Calculated properties

| formula | space group | case | measured | functional | remark | result |
|---|---|---|---|---|---|---|
| orthorhombic ZrGeO4 | Pmmn, no. 59 | - | - | r²SCAN | - | hole eff. mass (directional harmonic avg.) 1.660 m_0 |
| hexagonal CdS | P-6m2, no. 187 | - | CdS (F-43m): volume 24.81 Å³/atom (diffraction) | r²SCAN+D3(BJ) | - | mean atomic volume 20.6 Å³/atom |
| trigonal ordered Ta0.5Nb0.5N | P3m1, no. 156 | - | - | rSCAN | doubtful: it includes the strain energy of another functional's geometry | E_form -0.95 eV atom⁻¹ |
| trigonal NiCoRuSi6 | P3m1, no. 156 | - | - | r²SCAN | - | mean atomic volume 13.4 Å³/atom |
| orthorhombic TaTi | Cmmm, no. 65 | - | - | GGA-PBE | - | density of states at the Fermi level 1.744 states/eV per atom; mean carrier speed at the Fermi energy 3.672 10⁵ m/s |
| monoclinic NbTa2TiC4 | C2/m, no. 12 | +1% uniaxial deformation along [100] | - | r²SCAN | - | length of lattice vector a 10.51 angstrom; lattice parameter b 3.135 angstrom; c 5.431 angstrom; mass density 10.38 g/cm³; avg. NN distance rNN 2.204 angstrom; shortest C–X distance (X in the first shell) 2.193 angstrom |
| hexagonal ordered GaSe0.5S0.5 | P63mc, no. 186 | - | - | mBJ | - | hole eff. mass (directional harmonic avg.) 0.484 m_0 |
| tetragonal Al2S2Te | I41md, no. 109 | - | - | r²SCAN | - | mean atomic volume 25.7 Å³/atom |
| monoclinic AlMo4Mg | C2/m, no. 12 | biaxial ε∥ = +1.2%, (001) plane | - | GGA-PBE | - | density of states within about 0.2 eV of the Fermi energy 0.777 states/eV per atom |
| hexagonal YAgO2 | P63/mmc, no. 194 | biaxial ε∥ = -1.5%, (11-20) plane | - | PET-OMAD-S (machine-learned potential) | - | mean atomic volume 15.9 Å³/atom |
| tetragonal AlRuSc2O6 | P4/mmm, no. 123 | - | - | GGA-PBEsol | - | mass density 5.020 g/cm³; avg. NN distance rNN 1.971 angstrom; length of lattice vector a 3.717 angstrom; c 7.518 angstrom; mean Sc-site bond distance (CN = 12) 2.642 angstrom |
| orthorhombic NiPd2CoFe2 | Amm2, no. 38 | - | - | GGA-PBEsol | - | density of states within about 0.2 eV of the Fermi energy 0.804 states/eV per atom; degree of spin polarisation around EF -64.21 %; largest local magnetic moment (spin contribution) 2.986 μ_B |
| CuAu-ordered InGaP2 | P-4m2 | - | InGaP2 (alloy, F-43m): band gap 1.9 eV (295 K) | HSE06@PBE | - | computed minimum direct energy gap 1.745 eV |
| orthorhombic PdPtGeSi | Pmn21, no. 31 | +1% uniaxial deformation along [001] | - | GGA-PBEsol | - | longest Pd bond length in the first coordination shell 3.062 angstrom; average transverse strain -0.359 % |
| monoclinic ordered Ta0.6Nb0.4C | C2/m, no. 12 | - | - | LDA | - | computed Eg 0.00 eV |
| tetragonal NaNdOS | P4/nmm, no. 129 | - | - | GGA-PBEsol | - | total magnetic moment per atom 0.75 μB/atom |
| orthorhombic ordered Zr0.25Ti0.75O2 | Cmmm, no. 65 | - | - | GGA-PBE | - | E_form -3.08 eV atom⁻¹ |
| orthorhombic PtZrSi2 | Pmc21, no. 26 | - | - | GGA-PBE | - | mean atomic volume 16.7 Å³/atom |
| orthorhombic Cr3FeC4 | Pmmm, no. 47 | - | - | GGA-PBE | - | density of states within about 0.2 eV of the Fermi energy 0.748 states/eV per atom; degree of spin polarisation around EF -0.97 %; largest local magnetic moment (spin contribution) 1.599 μ_B |
| SmLa | R-3m | - | - | PET-OMat-S (machine-learned potential) | without LO-TO splitting | ω_max(Γ) 79 cm^-1 |
| cubic ordered Sn0.5Ge2.5N4 | F-43m, no. 216 | - | - | vdW-DF-cx | - | computed minimum direct energy gap 1.359 eV |
| monoclinic Cd2P2O7 | C2/m, no. 12 | pressurized to 3 GPa | Cd2P2O7 (P-1) at ambient pressure: volume 12.12 Å³/atom (292 K, diffraction) | SevenNet-l3i5 (machine-learned potential) | - | mean atomic volume 12.6 Å³/atom |
| hexagonal ordered Ta0.25Nb0.75C | P-6m2, no. 187 | +2.4% biaxial strain in (0001), no Poisson relaxation | - | r²SCAN | doubtful | density of states within about 0.2 eV of the Fermi energy 0.459 states/eV per atom |
| orthorhombic tridymite (SiO2) | C2221, no. 20 | - | SiO2 (phase not stated): electronic permittivity 2.3 (from n squared) | GGA-PBEsol | - | lowest ω_opt(Γ) (< 0 if imaginary) 43.40 cm^-1; ⟨ε∞⟩ 2.215 |